Computed values

1. ZnPdP (F-43m): rMS-RPBEl density of states within about 0.2 eV of the Fermi energy 0.431 states/eV per atom, mean Fermi velocity ⟨vF⟩ 7.249 10⁵ m/s
2. Mg2CdIr9 (Imm2): r2SCAN+rVV10 (remark: doubtful: it includes the strain energy of another functional's geometry) alloy formation enthalpy from the Imm2 parent compounds MgIr3 and CdIr3 -4.799 meV per atom
3. Pb2O3 (P21/c), at 8 GPa: r2SCAN50 theoretical smallest direct gap 4.660 eV
4. MgZn2WO6 (R3): GW (G0W0@HSE06) theoretical band gap 4.75 eV
5. K3In2I5 (C2/m), on the lattice of Tl3In2I5: HSE06 theoretical band gap 3.09 eV
6. TiRu2P2 (I4/mmm): PET-MAD-S 1.6 (machine-learned potential) Voigt–Reuss–Hill shear modulus 92.38 GPa, Hill-averaged Young's modulus 239.8 GPa, elastic tensor component C11 335.1 GPa, elastic tensor component C12 129.5 GPa, elastic tensor component C13 113.4 GPa, elastic tensor component C33 400.9 GPa
7. Zr2TiNbN4 (P3m1): PBEsol (remark: without LO-TO splitting) top zone-centre optical mode 670 1/cm
8. Y2S3 (Fddd): r2SCAN lowest zone-centre optic mode frequency (negative when imaginary) 53.22 1/cm, ⟨ε∞⟩ 5.359, long-wavelength refractive index n∞ averaged over polarisation directions 2.315 [experiment: Y2S3 (P21/m): refractive index = 2.61 (at 589 nm)]
9. LaRu2RhB2 (Cmmm): PBEsol mean atomic volume 13.3 A^3/atom
10. CdAlInS4 (I-4): HSE06 theoretical band gap 2.70 eV [experiment: CdAlInS4 (hexagonal): band gap = 3.2 eV]
11. zincblende CdSe (F-43m), +3% uniaxial strain along [110]: N12 energy relative to the unstrained structure 3.381 meV per atom, uniaxial stress (+ tensile, − compressive) 1.357 GPa
12. Y2Ir3Zn (R-3m): MACE-MPA-0 (machine-learned potential) elastic tensor component C44 35.32 GPa, polycrystalline Poisson's ratio ν (Hill average) 0.368, longitudinal sound speed in the polycrystalline material 4.149 km s⁻¹, aggregate shear-wave velocity VS 1.894 km s⁻¹, Debye temperature derived from elastic moduli 241.9 K
13. Nb4Co4Ga2BiSb (I-4): PBEsol mean atomic volume 16.4 A^3/atom
14. ScZrW4 (F-43m): PBEsol polycrystalline Poisson's ratio ν (Hill average) 0.327, longitudinal sound speed in the polycrystalline material 4.911 km s⁻¹, aggregate shear-wave velocity VS 2.490 km s⁻¹, Debye temperature derived from elastic moduli 316.8 K
15. AlB2-type HfB2: rMS-RPBEl density of states within about 0.4 eV of the Fermi energy 0.098 states/eV per atom
16. LaGaOSe2 (Pbcm): r2SCAN+D3(BJ)-ATM electron band mass 0.73 mₑ
17. Bi3O4Br (P4/mmm): LDA total (electronic + ionic) dielectric constant 32.0
18. Pd2AlSn3 (Pn-3m): SCAN+rVV10 (remark: doubtful: it includes the strain energy of another functional's geometry) alloy formation enthalpy from the Fm-3m parent compounds PdAl2 and PdSn2 26.51 meV per atom
19. Pd5ZnP (P4/mmm): r2SCAN lattice constant a 3.890 Å, cell parameter along the c axis 6.810 Å, mass per unit volume 10.13 g/cm3, mean nearest-neighbour distance 2.503 Å
20. Cd4SnSiO8 (I-4): PBEsol (remark: without LO-TO splitting) top zone-centre optical mode 855 1/cm
21. InGa4As2Sb3 (R3m), +1.5% uniaxial strain along [0001]: PET-OMat-S (machine-learned potential) (remark: without LO-TO splitting) top zone-centre optical mode 234 1/cm
22. GaAl2N3 (I-4m2), +2.4% uniaxial strain along [100], other dimensions held: B3LYP theoretical smallest direct gap 4.804 eV [experiment: GaAl2N3 (alloy, P63mc): band gap = 4.87 eV (film, optical transmittance and reflectance)]
23. Ca3Ti2O7 (I4/mmm): r2SCAN+D3(BJ)-ATM E_form -3.41 eV/atom [experiment: Ca3Ti2O7 (Cmc21): formation enthalpy = -3950.5 kJ/mol (298 K)]
24. B31 NiSi: r2SCAN EPC constant λ 0.221, average distance an electron travels between collisions at 300 K 14.73 nm